Simulation summary

At the RPBE level, BaMnO3 (space group P63mc) (remark: in its own antiferromagnetic order) shows a net magnetic moment of 0.00 μB per atom.
According to optB86b-vdW, T′-neodymium copper oxide (remark: 4f moments left out) has a spin moment of Cu of 0.05 μB. As measured, it has an ordered moment of 0.46 μB (for Cu, 80 K, neutron powder diffraction).
At the HSE06, corrected for spin-orbit coupling level, 1T-SnSe2 (space group P-3m1) shows a calculated least direct gap of 1.83 eV. When SnSe2 (P-3m1) is measured, the smallest direct gap is 1.62 eV (CdI2 type, single crystal, 300 K, forbidden direct transitions, optical absorption edge).
At the r2SCAN+D4 level, TaYbBa2O6 (space group Fm-3m) shows a net magnetic moment of 0.10 μB per atom.
At the r2SCAN+rVV10 level, Sn4As3 (space group R-3m) shows a formation energy of -0.09 eV per atom.
At the revTPSS level, cubic diindium trioxide shows an elastic constant C33 of 232 GPa, an elastic constant C44 of 58.6 GPa and an elastic constant C66 of 58.6 GPa.
At the HSE06+D3 level, Ti3Nd2BaO10 (space group P21/m) (remark: it relaxed far from the starting structure) shows an electronic permittivity of 4.53.
According to BEEF-vdW, GaFeCo2 (space group Fm-3m) has a volume of 11.9 Å³ per atom. Measurements on it find a volume of 11.80 Å³/atom (diffraction).
According to B3LYP, In2Ba2Se5 (space group Pbca) has a formation energy of -1.49 eV per atom.
According to BEEF-vdW, osmium diselenide (space group Pa-3) has a volume of 18.4 Å³ per atom. As measured, it has a volume of 17.52 Å³/atom (diffraction).
According to SCAN, zinc blende mercury(II) selenide (space group F-43m) has an isotropic shear modulus of 14.1 GPa, an isotropic Young's modulus of 38.8 GPa, an isotropic Poisson's ratio of 0.375, an elastic constant C11 of 62.0 GPa, an elastic constant C12 of 46.8 GPa and an elastic constant C13 of 46.8 GPa. In the lab, it shows a shear modulus of 14.8 GPa (isotropic average of measured elastic constants), a Poisson's ratio of 0.361 (isotropic average of measured elastic constants), a C11 of 69 GPa (0 K, 10 MHz ultrasonic pulse-echo) and a C12 of 43.07 GPa (300 K, 10 MHz ultrasonic pulse-echo).
At the PBE+D3 level, CaMn2O4 (space group Pbcm) shows a formation energy of -2.18 eV per atom.
At the BLYP level, orthorhombic Ni4B3 shows a volume of 8.8 Å³ per atom. As measured, it has a volume of 8.36 Å³/atom (diffraction).
At the RPBE level, RhCeAs (space group Pnma) shows a bulk modulus of 96 GPa. Experimentally, RhCeAs (Pnma) has a bulk modulus of 70 GPa (250 K, synchrotron powder XRD in a diamond anvil cell to 2.5 GPa).
At the rev-vdW-DF2 level, B2 MgLa shows a lattice constant a of 3.936 Å. Experimentally, it has a = 3.973 Å (CsCl type).
At the vdW-DF2 level, scheelite-type strontium molybdate(VI) (remark: without LO-TO splitting) shows a highest zone-center phonon frequency of 835 cm⁻¹. In experiments on it, the highest zone-centre phonon is 886 cm⁻¹ (powder, FT-Raman).
According to r2SCANh, CdTl4I6 (space group P4/mnc) has a lattice constant a of 9.298 Å and a lattice constant c of 9.836 Å. When it is measured, a = 9.232, c = 9.601 Å (293 K, diffraction).
According to r2SCAN+rVV10, η-Ni3Ti has a formation energy of -0.47 eV per atom. In the lab, it shows a formation enthalpy of -33.5 kcal/mol, or -0.363 eV/atom (hexagonal, 298 K).
According to PBE, rutile NiF2 (space group P42/mnm) has a formation energy of -1.71 eV per atom. When it is measured, the formation enthalpy is -159.5 kcal/mol (298 K).
At the r2SCAN+D3 level, monoclinic aluminium molybdate (remark: D3 may have made this false) shows a calculated least direct gap of 4.28 eV.
At the r2SCAN0 level, geversite (platinum diantimonide) shows an elastic constant C33 of 284 GPa, an elastic constant C44 of 70.7 GPa and an elastic constant C66 of 70.7 GPa. As measured, it has a C44 of 59 GPa (pyrite, single crystal, 298 K, ultrasonic pulse-echo).
According to LC-ωPBE, LBO (LBO) (using the r²SCAN-relaxed structure) has a calculated band gap of 14.09 eV. Measurements on it find a band gap of 7.75 eV (298 K, direct).
At the r2SCAN+rVV10 level, spinel trinickel tetrasulfide shows a volume of 14.7 Å³ per atom. When it is measured, the volume is 15.10 Å³/atom (diffraction).
According to G0W0 from PBE, marcasite-type osmium diphosphide (space group Pnnm) (using the r²SCAN-relaxed structure) has a calculated band gap of 1.12 eV. Experiment gives it an optical gap of 1.2 eV (at 300 K, by optical reflectance, on a polycrystal).